Computed values

Compound	Symmetry	System	Method	Theoretical E_gap [eV]	experiment
BaAg2SiS4	I-42m	-	r²SCAN	1.42	band gap = 2.2 eV (tetragonal)
Zr2RuIn	P4/mmm	-	AM05	0.00	-
CsGeSbCl6	P312	lattice fixed to that of CsGeSbBr6	HSE	3.62	-
MnPtAg	I4mm	-	PBEsol+DMFT	0.00	-
CdIn2SnN4	I-42m	lattice fixed to that of CdIn2GeN4	HSEsol	0.78	-
NbReMo2Se8	Pmm2	+3% (010) biaxial strain, out-of-plane dimension fixed	rev-vdW-DF2	0.00	-
ZnSe	P3m1	-	GGA-PBEsol	1.26	ZnSe (F-43m): band gap = 2.58 eV (298 K)
Al4N3P	Cm	+2.25% shear, axes [010] and [100]	HSE	1.20	-
Ti2O	Pnnm	lattice fixed to that of Zr2O	HSE12s	0.00	-
CdRh2Zn	Fm-3m	-	HISS	0.00	-
1:2 ordered perovskite Ba3CaTa2O9	-	-	HSE	4.82	-
chalcopyrite CdSiAs2	-	under biaxial strain of -1% in the (100) plane	HSE	1.48	unstrained CdSiAs2 (I-42d): band gap = 1.55 eV
Cu2InAlTe4	I-42m	-	HSE	1.15	-
InGa2BN4	R3m	-	r²SCAN	1.25	-
BeZnSn2As4	I-4	-	HSE	1.15	-
In5P2As3	Cm	-	r2SCAN0	1.67	In5P2As3 (alloy, F-43m): band gap = 0.79 eV (film, 77 K, photoluminescence)
MgCd3S2Te2	Pm	-	r²SCAN	1.09	-
Sc2InN3	P2_1/m	-	M06-2X	5.11	-
HfPbO4	I-4m2	-	GGA-PBEsol	1.32	-
Zr3AuZn2	P4mm	-	vdW-DF2	0.00	-
MgZnO2	P4/mmm	-	evGW0@r2SCAN	4.09	MgZnO2 (alloy, P63mc): band gap = 4.5 eV (film)
BaO2	Cmcm	-	PBEsol+D3(BJ)	2.57	-
HgSbP	P3m1	-	HSE	0.00	-
Ta2Nb3VC6	P3m1	-	LDA	0.00	-
KTl3Br4	Pm-3m	-	r²SCAN	2.49	-
Li4AgBr5	R3m	-	HSE	3.83	-
Zr3Sc3Ru2Au4	I4/mmm	-	HSE	0.00	-
TlLaF4	P4/mmm	-	r²SCAN	4.33	-
RbMgBiBr6	P312	lattice fixed to that of CsMgBiBr6	HSE	4.32	-
Mg2GeSiP4	I-4	-	HSE	2.12	-
CoInSi	P21/m	+3% biaxial strain in the (010) plane	GGA-PBEsol	0.00	-
TaB3	C2/m	on the lattice of VB3	r²SCAN	0.00	-